Computed values

Within GGA-PBEsol, Al1 Cu3 In2 O6 (space group C2/m) (+1.5% equibiaxial strain in (010)) is found to have an average volume per atom of 13 Å^3/atom.
Mo3 W1 (space group C2/m) was studied in PET-OMat-S (machine-learned potential), where its average volume per atom equals 16 Å^3/atom.
Within MACE-MPA-0 (machine-learned potential), C1 N8 Si5 (space group R-3m) is found to have an average volume per atom of 8 Å^3/atom.
D023 zirconium trialuminide (space group I4/mmm) was studied in r²SCAN, where its average volume per atom equals 17 Å^3/atom. In experiments on it, the volume is 17.34 Å³/atom (diffraction).
Within GGA-PBEsol, Pb6 S1 Se3 Te2 (space group Pm) (+1.5% axial strain in the [001] direction) is found to have an average volume per atom of 30 Å^3/atom.
niobium oxytrichloride (space group P-421m) was studied in rev-vdW-DF2, where its average volume per atom equals 23 Å^3/atom. When it is measured, the volume is 23.43 Å³/atom (diffraction).
BaMnO3 (space group P63mc) (spins ferromagnetic) was studied in GGA-PBEsol, where its average volume per atom equals 13 Å^3/atom. When BaMnO3 (P63/mmc) is measured, the volume is 13.03 Å³/atom (diffraction).
Within MACE-MPA-0 (machine-learned potential), Cl6 Cs1 Mg2 Rb1 (space group P-6m2) (-1% equibiaxial strain in (0001)) is found to have an average volume per atom of 29 Å^3/atom.
Cd1 Mg1 S5 Zn3 (space group R3m) was studied in GGA-PBEsol, where its average volume per atom equals 21 Å^3/atom.
trimolybdenum phosphide (space group I-42m) (-0.8% axial strain in the [100] direction) was studied in MACE-MPA-0 (machine-learned potential), where its average volume per atom equals 14 Å^3/atom. In experiments on unstrained Mo3P (I-42m), the volume is 14.46 Å³/atom (173 K, diffraction).
fluorite-type mercuric fluoride was studied in GGA-PBEsol, where its average volume per atom equals 14 Å^3/atom. Experimentally, it has a volume of 14.17 Å³/atom (diffraction).
As2 Eu1 Ni2 (space group I4/mmm) (+0.8% equibiaxial strain in (001)) was studied in SevenNet-l3i5 (machine-learned potential), where its average volume per atom equals 17 Å^3/atom.